Calculated properties

Calculations on the barium bismuth chloride BaBi$_{2}$Cl$_{8}$ in C2/m with PET-OMat-S (machine-learned potential) yield an average volume per atom of 26.7 A^3/atom.

Calculations on bismuth substituting for tin (Bi$_{\mathrm{Sn}}$) (next to 4 Sn) in ordered Si$_{0.5}$Sn$_{0.5}$ in P3m1 (1/12 substitution) with MACE-MPA-0 (machine-learned potential) yield an energy of substitution of 0.48 eV.

Calculations on indium substituting for lead (In$_{\mathrm{Pb}}$) in scandium lead tantalum oxide ScPb$_{2}$TaO$_{6}$ in Amm2 (1/8 substitution) with DFT (PBEsol) yield a total spin magnetic moment of the cell of 1 μB and a max. atomic spin moment m$_{s}$ of 0.151 μB.

With DFT (PBE), we obtain for a neutral vacant indium site (Va$_{\mathrm{In}}$) in cadmium indium gallium oxide CdInGaO$_{4}$ in Imma (supercell of 28 atoms) a total spin magnetic moment of the cell of 3 μB and a max. atomic spin moment m$_{s}$ of 0.362 μB.

Calculations on a sheet of rhombohedral dibismuth triselenide in R-3m (2L) with HSE06@PBE yield a theoretical E$_{g}$ of 1.00 eV. Experimentally, Bi2Se3 (tetradymite-type, 6 quintuple layers, R-3m) has an optical gap of 0.5 eV (few layers, film, 6 layers, optical absorption).

With DFT (PBEsol), we obtain for magnesium substituting for aluminum (Mg$_{\mathrm{Al}}$) (site 3 of 3) in ordered Ga$_{0.5}$Al$_{0.5}$As in P3m1 (1/9 substitution) an energy of substitution of 0.72 eV.

With r2SCAN meta-GGA, we obtain for the (10-10) face of tantalum molybdenum nitride TaMo$_{3}$N$_{4}$ in P-3m1 (7.4 Å slab) a theoretical E$_{g}$ of 0.00 eV.

With r2SCAN meta-GGA, we obtain for neutral gallium on the arsenic site (Ga$_{\mathrm{As}}$) in ordered GaAs$_{0.5}$Sb$_{0.5}$ in P3m1 (36-atom supercell, elemental reference states) a ΔE$_{f}$ of 1.65 eV.

Calculations on Br substituting for Te (site 1 of 2) in WMo3Se6Te2 in P3m1 (1 in 6) with PBE+D3(BJ) yield an energy of substitution of 0.38 eV.

With PBE+U, we obtain for hafnium germanate in P2/c an electron effective mass of 0.52 mₑ.

With WC, we obtain for cobalt metal in Fm-3m a net magnetization of 1.66 Bohr magnetons per atom. In experiments on it, the saturation moment per atom is 1.8 μB (fcc).

Calculations on the (001) face of ordered Hf$_{0.5}$Ti$_{0.5}$Si$_{2}$ in P2/c (12.1 Å slab) with DFT (PBE) yield an electronic density of states near the Fermi level (within about 0.2 eV) of 0.474 states/eV per atom.